Calculated properties

NbAu (P4/mmm); HSE06; atomic volume: 17.3 Å^3/atom
Y$_6$ScInN$_8$ (C2/m, #12); r2SCAN; directionally averaged hole effective mass (harmonic mean): 0.553 m_0
Hg$_2$Cd$_3$Se$_4$Te (Imm2, #44); Stillinger-Weber (force field); atomic volume: 29.0 Å^3/atom
IAtCl$_2$ (P$\bar{1}$, #2); rVV10 (remark: without LO-TO splitting); highest optical phonon frequency at Γ: 256 cm^-1
C$_4$H$_9$PO$_4$S (Pc, #7), +2% [001] uniaxial strain; r²SCAN+D3(BJ) (remark: doubtful); electron effective mass m*: 3.52 m_0
SnZnGe2O6 (R3), R3 order with 100% unlike pairs; r2SCAN; atomic volume: 10.5 Å^3/atom
Ti$_2$AuAg (Pmma, #51); MACE-MPA-0 (machine-learned potential); atomic volume: 17.0 Å^3/atom
CoRu$_5$Sn$_6$ (C2/m, #12); PBEsol; N(E) within ~0.4 eV of E$_F$: 1.085 states/eV per atom; spin polarisation of the electronic states near the Fermi level: -23.72 %; largest on-site spin moment: 1.139 μB
Sc$_3$Cu$_2$Si$_4$ (C2/m, #12); SevenNet-l3i5 (machine-learned potential); lowest ω$_{opt}$(Γ) (< 0 if imaginary): 78.17 cm^-1
LuZr$_4$In (Cmmm, #65); r²SCAN+SOC; formation energy per atom: -0.18 eV per atom
VPt2Te6 (P-3m1); r²SCAN+D3(BJ); formation energy per atom: -0.44 eV per atom
Fe$_8$Pt (I4/mmm, #139), nonmagnetic calculation; PBEsol; atomic volume: 10.5 Å^3/atom
LuInPbCl$_6$ (P312, #149); PBEsol; atomic volume: 31.8 Å^3/atom
LuInCl6 (C2/m); r²SCAN+D3(BJ); formation energy per atom: -2.01 eV per atom
Si2CN4 (Aea2); HSE06; atomic volume: 13.2 Å^3/atom
PbAl$_2$ZrO$_6$ (R32, #155); PBEsol; atomic volume: 10.4 Å^3/atom
CuF$_3$ (copper(III) fluoride) (C2/m, #12), sheared by +4.5% between the [010] and [001] axes; rev-vdW-DF2; calculated energy gap: 0.59 eV
CoAl$_5$ (P$\bar{6}$2m, #189); SCAN+rVV10; N(E) within ~0.2 eV of E$_F$: 0.650 states/eV per atom
Cs$_4$MgCdSn$_2$ (Cm, #8); PBEsol+D3(BJ) (remark: doubtful); directionally averaged hole effective mass (harmonic mean): 0.772 m_0
InSnBi (I4mm, #107); PBEsol; lowest ω$_{opt}$(Γ) (< 0 if imaginary): 42.43 cm^-1
Ba$_2$Bi$_2$O$_5$ (P2$_1$/c, #14), +1.5% [010] uniaxial strain; r²SCAN+D4; directionally averaged hole effective mass (harmonic mean): 1.489 m_0
LuGa3 (I4/mmm); PBEsol; formation energy per atom: -0.46 eV per atom; vs experiment: LuGa3 (Pm-3m): formation enthalpy = -209 kJ/mol (high-temperature direct synthesis calorimetry)
Mg$_2$Pt$_9$Pd (P4/mmm, #123); r2SCAN; elastic modulus C$_{33}$: 302.3 GPa; elastic modulus C$_{44}$: 101.2 GPa; Poisson's ratio (Hill): 0.334; longitudinal wave velocity of the polycrystalline aggregate: 4.357 km s⁻¹; transverse sound velocity v$_t$ of the polycrystalline aggregate: 2.174 km s⁻¹; Θ$_D$ (elastic): 293.5 K
SnGe (C2/m, #12), under biaxial strain of -1.2% in the (010) plane; r2SCAN; distance from germanium to the furthest atom in its first coordination sphere: 2.570 Å